Simulation summary

| formula | symmetry | case | method | calculated energy gap [eV] | measured |
|---|---|---|---|---|---|
| ordered Sn0.5Ge0.5O2 (010) surface | #31 | slab thickness = 9.3 Å | r²SCAN | 1.98 | - |
| SiP (silicon phosphide) | - | 2D slab | r2SCAN+D3(BJ) | 2.02 | - |
| hexagonal La2O2S | P-3m1 | (10-11) surface, 6.2 Å film | PBE0@PBE | 5.11 | - |
| α-tellurium dioxide | - | - | HSE | 4.15 | band gap = 3.58 eV (powder, 295 K, diffuse reflectance) |
| SrCl2 (strontium chloride) | #58 | (010) slab, slab thickness = 6.6 Å | HSE06@PBE | 6.46 | bulk SrCl2 (Fm-3m): band gap = 7.5 eV (Cl K and L2) |
| Pb2SnCd2S5 | R3m | - | HSE03 | 0.96 | - |
| ZnCdSSe (11-20) surface | #160 | slab thickness = 4.1 Å | PBE0@PBE | 3.94 | Cd0.5Zn0.5S0.5Se0.5 (wurtzite, P63mc): band gap = 2.43 eV (film, 300 K, optical transmission) |
| Pb3SnO4 | #107 | 2D slab, N = 2 layers | PBE0@PBE | 3.03 | - |
| Al4PN3 | - | 2D slab | HSE | 2.61 | - |
| 4H-silicon carbide (10-10) surface | #186 | 5.4 Å film with H-terminated surfaces | PBEsol+D3(BJ) | 3.15 | bulk SiC (4H, P63mc): band gap = 3.2 eV (300 K) |
| Zn2PdAu | #225 | - | GGA-PBEsol | 0.00 | - |
| GeSe2 (germanium diselenide) | #43 | (100) slab, slab thickness = 6.9 Å | HSE06@PBE | 1.75 | bulk GeSe2 (amorphous): optical gap = 2.18 eV (298 K, Tauc gap) |
| WSi2 (tungsten disilicide) | - | thin film exposing the (101) face, approx. thickness 9 Å, As instead of the outermost Si | GGA-PBE | 0.00 | - |
| PbSnBa2S4 | #4 | - | HSEsol | 2.11 | - |
| TaZrN2 (010) surface | #12 | slab thickness = 6.1 Å | r²SCAN | 0.00 | - |
| rock-salt strontium sulfide | #225 | - | GGA-PBE | 2.43 | band gap = 4.1 eV |
| V2Nb2CN3 | #8 | - | GGA-PBE | 0.00 | - |
| ScSbSeSTe | - | 2D slab | HSE | 1.99 | - |
| Hg4Se3S | P-43m | - | HSE | 0.15 | - |
| ordered GeS0.5Se0.5 | #26 | 2D slab, N = 2 layers | rev-vdW-DF2 | 1.20 | bulk GeS0.5Se0.5 (alloy, Pnma): band gap = 1.28 eV (optical absorption) |
| Cd8Te6SeS | #216 | - | GGA-PBEsol | 0.50 | - |
| PtAs2 (platinum diarsenide) | - | thin film exposing the (001) face, approx. thickness 11 Å, P instead of the outermost As | GGA-PBEsol | 0.00 | - |
| ordered In0.5Ga0.5N | #156 | - | rev-vdW-DF2 | 0.34 | In0.5Ga0.5N (alloy, wurtzite, P63mc): band gap = 1.75 eV (film, 295 K, optical absorption) |
| Pd | Fm-3m | (110) surface, 11.0 Å film | optB88-vdW | 0.00 | bulk Pd (Fm-3m): band gap = 0 eV (a metal, no gap) |